Computed values

- BiSb3Se4Te2, neutral Se vacancy (site 2 of 4) in a sheet, 20-atom cell: HSE06@PBE IP 4.87 eV
- EuZn2PAs (P3m1), (11-20) face, slab thickness = 4.1 Å: r2SCAN IP 3.41 eV
- titanium orthosilicate (TiSiO4) (Cmmm), (100) face, slab thickness = 15.7 Å: r2SCAN electron affinity (EA) 6.50 eV
- TiW3 (Fm-3m): PBEsol density of states within about 0.4 eV of the Fermi energy 0.743 states/eV per atom, mixing energy relative to W and Ti in the Im-3m structure -100.8 meV atom⁻¹
- WMo3S5Se3 (Pm): r2SCAN+rVV10 calculated maximum bandgap in the neighbourhood of the Fermi energy 0.901 eV, calculated HOMO-LUMO energy gap ΔEHL 0.901 eV
- boron phosphide (BP), film with its surfaces parallel to the (110) planes, around 11 Å in thickness: PBE0@PBE calculated minimum direct band gap 2.590 eV
- TaNbAsP (Imm2), point defect Sb_As, sublattice concentration 1/9: r2SCAN density of states within about 0.4 eV of the Fermi energy 0.214 states/eV per atom
- LaSi2NbO8 (I-4m2): PBEsol stiffness matrix element C44 54.88 GPa, VRH Poisson's ratio 0.337, polycrystalline longitudinal sound velocity 7.518 km s⁻¹, S-wave velocity of the polycrystalline material 3.724 km s⁻¹, Debye temperature from elastic constants 546.9 K
- Mo3Ag2 (C2/m), (100) face, slab thickness = 20.4 Å: LDA density of states within about 0.2 eV of the Fermi energy 0.709 states/eV per atom
- baddeleyite-type NbNO (P2_1/c), (010) face, slab thickness = 10.0 Å: PBEsol ⟨dNN⟩ 1.966 Å, distance between the top and bottom atomic planes of the slab 8.990 Å, closest atom–atom distance 1.874 Å
- Ge4STe3 (Pm): rVV10 calculated density 5.239 g/cm3, ⟨dNN⟩ 2.740 Å, a 4.424 Å, b-axis length 4.181 Å, lattice parameter c 12.13 Å, angle β between the conventional lattice vectors a and c 94.76 °
- B2 IrAl (Pm-3m): PBE (remark: doubtful: it includes the strain energy of another functional's geometry) formation energy from the elements -0.88 eV per atom; vs experiment: formation enthalpy -185 kJ/mol (give or take 0.018, by direct synthesis calorimetry)
- In3GaSe3S (P3m1), neutral Ga-on-Se antisite (site 1 of 3), 32-atom cell: PBE+D3(BJ) average nearest-neighbor outward relaxation at the defect site -0.154 Å, largest displacement of a host atom 0.154 Å
- FeCo3 (Pm-3m), (111) face, slab thickness = 4.0 Å: vdW-DF-cx E_vac − EF 4.77 eV
- HfSeS (P3m1), point defect Ga_Hf (site 1 of 2), sublattice concentration 1/8: HSEsol calculated maximum bandgap in the neighbourhood of the Fermi energy 0.483 eV, calculated HOMO-LUMO energy gap ΔEHL 0.000 eV
- TiCoCuAl (Pmm2), (110) surface, 8.7 Å film: PBEsol density of states within about 0.2 eV of the Fermi energy 1.005 states/eV per atom
- ZrSiC2 (P3m1): PBEsol calculated energy band gap 1.03 eV
- InGa2N3 (Cmc2_1), (100) face, slab thickness = 14.9 Å: PBEsol electron affinity (EA) 4.94 eV
- CoAg (P-6m2), (11-20) face, slab thickness = 6.8 Å: PBE ⟨dNN⟩ 2.488 Å, distance between the top and bottom atomic planes of the slab 5.840 Å, closest atom–atom distance 2.229 Å
- orthorhombic platinum silicide (Pnma), (010) face, slab thickness = 5.5 Å: PBE density of states within about 0.4 eV of the Fermi energy 0.432 states/eV per atom
- In2NAs (Pmn2_1): rSCAN (remark: doubtful: it includes the strain energy of another functional's geometry) formation energy from the elements -0.05 eV per atom
- calcite-type indium borate: vdW-DF calculated maximum bandgap in the neighbourhood of the Fermi energy 3.015 eV, calculated HOMO-LUMO energy gap ΔEHL 3.015 eV; vs experiment: band gap 5.4 eV (powder)
- chalcopyrite silver indium selenide, (110) face, slab thickness = 8.6 Å: PET-MAD-S 1.6 (machine-learned potential) surface energy σ 0.34 J/m²
- Ge4S2SeTe, neutral Ge-on-Se antisite in a sheet, 32-atom cell: r2SCAN+rVV10 E_vac − EF 4.41 eV
- HfPtSi (Pnma), (010) surface, 7.7 Å film: revPBE (remark: doubtful: it includes the strain energy of another functional's geometry) surface energy σ 2.10 J/m²
- α-NiS (P63/mmc), (11-20) surface, 6.8 Å film: PBEsol density of states within about 0.4 eV of the Fermi energy 1.034 states/eV per atom
- Ge2STe (Cm), point defect Cu_Ge (site 4 of 4), sublattice concentration 1/16: RPBE (remark: doubtful: it includes the strain energy of another functional's geometry) substitutional energy 0.39 eV
- GaAl2As3 (I-4m2), point defect Ga_i (q = 0), vs. pure elements, 30 atoms/cell: RPBE (remark: doubtful: it includes the strain energy of another functional's geometry) E_f 3.29 eV
- Re2Mo2S5Se3 (Pm): PBE+D3(BJ) density of states within about 0.4 eV of the Fermi energy 0.416 states/eV per atom, mixing enthalpy with respect to Pm Mo4S5Se3 and Pm Re4S5Se3 30.35 meV atom⁻¹
- Mg2Zn3CdO6 (Cm): PBE (remark: doubtful: it includes the strain energy of another functional's geometry) mixing enthalpy with respect to Cm MgZn2O3 and Cm MgCd2O3 12.66 meV atom⁻¹
- W4NbMoC6 (Cm): SCAN (remark: doubtful: it includes the strain energy of another functional's geometry) mixing enthalpy with respect to Cm W2MoC3 and Cm W2NbC3 -0.737 meV atom⁻¹
- VPBr (P6_3mc), point defect Cl_Br, sublattice concentration 1/8: PBE+D3(BJ) substitutional energy -0.39 eV